First-principles data

Task: estimate the MEAM (force field) result for Co3Al4 (C2/m) (remark: doubtful: it relaxed to a cell whose proportions differ from the given one's by over 8%).
Answer: bulk modulus K 116 GPa

Q: What does DFT (PBE) give for ScYN2 (#123)?
A: The bulk modulus K is 174 GPa.

Q: What does r2SCAN meta-GGA give for YTiO3 (P63/mmc)?
A: The net magnetic moment μ is 0.05 Bohr magnetons per atom.
As measured, YTiO3 (Pnma) has a saturation moment per atom of 0.166 μB (single crystal).

Task: estimate the DFT (PBE) result for an isolated sheet of ZrHf2S3Se3.
Answer: calculated min. direct gap 0.845 eV

Task: estimate the DFT-LDA result for NbSi3C3Sn (#156) (remark: doubtful: it includes the strain energy of another functional's geometry).
Answer: formation energy 0.10 eV atom⁻¹

Task: estimate the SevenNet-l3i5 (machine-learned potential) result for Co3Ni5Si8 (Pm) (+1% uniaxial strain along [001]).
Answer: strain energy 0.293 meV per atom and tension-positive uniaxial stress 0.794 GPa

Task: estimate the DFT (PBEsol) result for ScHo3N4 (#221) (remark: not the ground state).
Answer: atomic volume 13.2 Å³ per atom

Q: What does DFT (PBE) give for Nb2AsP (Cm) (+1.6% uniaxial strain along [100], other dimensions held)?
A: The mean nearest-neighbour distance is 2.574 Å, the shortest center-to-vertex distance in the Nb coordination polyhedron is 2.544 Å and the first-shell Nb bond distance (max.) is 2.663 Å.